Computed values

Compound & Space group & System & Method & Remark & Result & experimental value \\
\hline
Ti3Pt3GeSi2 & P-62m & +2% biaxial strain in the (0001) plane & PET-OMat-S (machine-learned potential) & - & energy relative to the unstrained cell 5.880 meV/atom; mean in-plane stress, positive in tension 2.207 GPa & - \\
WAl & Cmcm & - & PBEsol & - & density 11.63 g/cm³; mean distance to the nearest neighbour 2.595 Å; lattice constant a 2.696 Å; lattice constant b 10.18 Å; lattice constant c 4.389 Å; mean distance from the Al site to its 2 nearest neighbours 2.570 Å & - \\
La2O3 (lanthanum oxide) & Pbcn & - & LAK & - & calculated smallest direct gap 4.566 eV & La2O3 (C-form, Ia-3): optical gap = 5.6 eV (film, onset of strong absorption, UV absorption edge) \\
HfZrNb2O8 & Pmm2 & +1.5% biaxial strain in the (001) plane & PBE & - & lattice constant a 3.631 Å; lattice constant b 3.642 Å; lattice constant c 10.29 Å; density 7.123 g/cm³; mean distance to the nearest neighbour 2.066 Å; shortest distance from Nb to its first shell of neighbours 2.052 Å & - \\
TlCdI3 (thallium cadmium triiodide) & Cmcm & - & LDA & - & hole mass (harmonic mean over directions) 0.652 m_e & - \\
cubic perovskite potassium manganese fluoride & - & spins alternating (001) planes & PBE & - & magnetic moment 0.0 μB per atom & - \\
HfNb6N7 & R-3m & - & PBEsol & - & volume 11 Å³ per atom & - \\
AgCu2Al3 & P2/m & - & PET-OMat-S (machine-learned potential) & - & volume 15 Å³ per atom & - \\
ScTaO4 (scandium tantalate) & P-4m2 & - & LDA (VWN) & - & hole mass (harmonic mean over directions) 1.214 m_e & - \\
Ge3Bi2Se3Te3 & C2/m & - & SevenNet-0 (machine-learned potential) & - & lowest optical phonon at the zone centre (negative if imaginary) -123.7 cm⁻¹ & - \\
Bi2Te2S & - & freestanding sheet, +4% biaxial strain in its plane & PBE+D4 & - & energy relative to the unstrained cell 23.32 meV/atom; mean in-plane stress, positive in tension 2.825 N/m & - \\
CuCo2InO4 & C2/m & +2% biaxial strain in the (001) plane & PBE & - & volume 12 Å³ per atom & - \\
ordered Hf0.5Zr0.25Ti0.25O2 & P2/m & +0.5% uniaxial strain along [001] & WC & - & hole mass (harmonic mean over directions) 1.930 m_e & - \\
TiZn2 & Fd-3m & started as Fd-3m & LDA & - & density of states within about 0.4 eV of the Fermi level 0.843 states/eV per atom; spin polarisation near the Fermi level -14.66 %; largest spin moment on one atom 0.909 μB & - \\
In2GaP3 & Imm2 & -0.8% uniaxial strain along [010] & PBEsol & - & volume 23 Å³ per atom & - \\
ordered Cd0.125Zn0.875S & P3m1 & +5.4% shear strain between [0001] and [1-100] & r²SCAN & - & static dielectric constant 9 & - \\
Fe2CuAl & Pmmm & - & PBEsol & - & magnetic moment 1.1 μB per atom & Fe2CuAl (F-43m): saturation moment per atom = 0.825 μB (polycrystal, 5 K, SQUID magnetometry at 5 T) \\
TaNb2P3 & Cm & -3% uniaxial strain along [010] & PBEsol & - & volume 15 Å³ per atom & - \\
TiSi2O6 & C2 & - & HSE06 & - & calculated smallest direct gap 6.141 eV & - \\
15R-ZnS & R3m & started as R3m (form 2) & PET-OMat-S (machine-learned potential) & - & volume 20 Å³ per atom & volume = 19.85 Å³/atom (15-layer polytype, diffraction) \\
Sc2AlGa3N6 & Cm & at 3 GPa & PBEsol & - & calculated smallest direct gap 1.679 eV & - \\
R8 germanium & R-3 & +2% biaxial strain in the (0001) plane & PET-OMAD-S (machine-learned potential) & - & volume 21 Å³ per atom & unstrained Ge (Fd-3m): volume = 22.63 Å³/atom (diffraction) \\
FeNi & R-3m & - & MS2 & doubtful: it includes the strain energy of another functional's geometry & formation energy 0.1 eV per atom & - \\
MnSn2 (manganese distannide) & I4/mcm & - & r²SCAN & doubtful & formation energy 0.0 eV per atom & formation enthalpy = -27.4 kJ/mol (tetragonal, 298 K) \\